According to r²SCAN, NbIrTiAl (F4̄3m) (keeping the NbIrCuAl lattice) (remark: without LO-TO splitting) has a top zone-centre optical mode of 350 cm-1. According to PET-MAD-S 1.6+D3(BJ) (machine-learned potential), Ga₇AlS₈ (P3m1) (uniaxial strain ε = -0.5% along [112̄0]) (remark: without LO-TO splitting) has a top zone-centre optical mode of 447 cm-1. According to HSE03, YCu₄Ga₂ (I4/mmm) has a calculated energy band gap of 0.00 eV. At the AM05 level, Ag₂TeI₄ (I4/m) (remark: without LO-TO splitting) shows a top zone-centre optical mode of 139 cm-1. At the HISS level, La₄Pt₂CuAg₅ (Fmm2) shows a near-Fermi-level density of states (DOS, window half-width ≈ 0.4 eV) of 0.545 states/eV per atom. According to GGA-PBEsol, YHSSe (P2₁/m) has an εs of 12.1. According to revTPSS, BaMg₃C₄N₈ (R3̄m) has a directionally averaged hole effective mass (harmonic mean) of 0.916 m0. According to MACE-MPA-0 (machine-learned potential), Ta2W3Ru4 (P-3m1) has a minimum optical phonon frequency ω_min at the Γ point (imaginary modes negative) of 58.04 cm-1. At the MACE-MPA-0 (machine-learned potential) level, KSc₂NbO₆ (C2/m) shows a cell volume per atom of 13.0 Å³ per atom. According to PET-OMat-S (machine-learned potential), MgO (P63mc) (remark: without LO-TO splitting) has a top zone-centre optical mode of 652 cm-1. As measured, MgO (rocksalt, Fm-3m) has a highest zone-centre phonon of 396 cm⁻¹ (single crystal, 300 K, infrared spectroscopic ellipsometry). At the HSEsol level, MnLi₅ (Cmmm) (keeping the MnPt₅ lattice) shows a near-Fermi-level density of states (DOS, window half-width ≈ 0.2 eV) of 0.372 states/eV per atom, a degree of spin polarisation around EF of -9.44 % and a maximum spin magnetic moment on a single atom of 4.563 Bohr magnetons. At the MACE-MPA-0 (machine-learned potential) level, Ca₃Ag₂Si (P4/mmm) shows a c44 of 27.05 GPa, a ν_VRH of 0.283, a polycrystalline P-wave velocity of 3.905 km/s, a polycrystalline transverse sound velocity of 2.147 km/s and a Debye characteristic temperature from elastic data of 244.6 K. At the r²SCAN level, HfZrNiGa₃ (R3m) shows a near-Fermi-level density of states (DOS, window half-width ≈ 0.4 eV) of 0.703 states/eV per atom, a maximum zone-centre phonon frequency ω_max of the modelled cell of 296.8 cm-1 and a ΔE_mix vs. R3̄m Hf₂NiGa₃ and R3̄m Zr₂NiGa₃ of 1.827 meV atom⁻¹. At the r²SCAN level, Ba₂AgSi (R3m) shows a formation energy of -0.36 eV per atom. At the HSE level, HAlO₂ (R3m) shows a calculated energy band gap of 7.84 eV. According to BEEF-vdW, AgCu₅ (P6̄2m) (keeping the AgZn₅ lattice) has a near-Fermi-level density of states (DOS, window half-width ≈ 0.2 eV) of 0.324 states/eV per atom. At the GGA-PBEsol level, SrNb₂O₆ (C2/m) shows an average electron effective mass of 1.09 m0. At the GGA-PBEsol level, SrCa2O3 (P-3m1) (at 3 GPa) shows a cell volume per atom of 14.3 Å³ per atom. At the HSE level, ThTeF₂ (Pmmn) shows a longest Te–neighbour distance in the first coordination sphere of 3.703 Å. According to r²SCAN, NbPt₂ (Immm) (+1.6% (001) biaxial strain) has a minimum optical phonon frequency ω_min at the Γ point (imaginary modes negative) of 96.76 cm-1. According to HSE, Y₆SnSiC₂ (Fm3̄m) has a formation energy of -0.68 eV per atom. At the r2SCAN-L level, ZrPt₂Se₆ (P3̄m1) shows a near-Fermi-level density of states (DOS, window half-width ≈ 0.2 eV) of 0.102 states/eV per atom. According to WC, MnMoCo₂ (P4/mmm) has a near-Fermi-level density of states (DOS, window half-width ≈ 0.4 eV) of 0.865 states/eV per atom, a degree of spin polarisation around EF of 1.21 % and a maximum spin magnetic moment on a single atom of 1.469 Bohr magnetons. According to HSE12s, PbLaO2Br (I4mm) has a calculated direct gap Eg,dir of 4.251 eV. At the GGA-PBEsol level, AlN (-0.8% (112̄0) biaxial strain) shows a strain energy of 1.688 meV atom⁻¹ and a direction-averaged in-plane stress σip (positive for tension) of -3.158 GPa. According to r²SCAN, TaAgGe₂ (P4/nmm) has an ab-plane electron-phonon resistivity at 300 K of 43.23 μΩ·cm, a phonon contribution to the c-axis resistivity at 300 K of 81.22 μΩ·cm, an electron-phonon coupling constant λ of 0.321 and a mean free path of electrons at 300 K of 7.441 nm. According to GGA-PBEsol, K3Ag3AsP (R3m) has a cell volume per atom of 26.2 Å³ per atom. At the LAK level, Cs₂CuPbF₆ (Fm3̄m) (keeping the Cs₂AgPbF₆ lattice) shows a near-Fermi-level density of states (DOS, window half-width ≈ 0.2 eV) of 0.424 states/eV per atom, a degree of spin polarisation around EF of -100 % and a maximum spin magnetic moment on a single atom of 0.762 Bohr magnetons. At the GGA-PBEsol level, Cs₂HgSnTe₄ (I4̄2m) (remark: doubtful) shows a ⟨ε∞⟩ of 8.136 and an isotropically averaged refractive index n(λ → ∞) of 2.852. At the vdW-DF3-opt1 level, Zr₄InGa (C2/m) shows a cell volume per atom of 20.8 Å³ per atom. According to revTPSS, CsK₂H₆N₃ (Cm) (remark: doubtful) has a directionally averaged hole effective mass (harmonic mean) of 1.649 m0. According to TM, PNSe (P32) has a cell volume per atom of 18.1 Å³ per atom.